Calculated properties

revPBE run on B1 LiCl (remark: without LO-TO splitting) finished: highest Γ-point phonon frequency = 144 1/cm; vs experimental value: LiCl (Fm-3m): highest zone-centre phonon = 201 cm⁻¹ (film, far-infrared transmission)
PET-MAD-S 1.6+D3(BJ) (machine-learned potential) run on ordered Ga0.5Al0.5P (space group #156), on the lattice of GaAlAs2 finished: lowest zone-centre optic mode frequency (negative when imaginary) = 103.0 1/cm